DFT results

4H-ZnS; RPBE; mean atomic volume: 20.8 Å³ per atom [measured: volume 19.81 Å³/atom (4-layer polytype, diffraction)]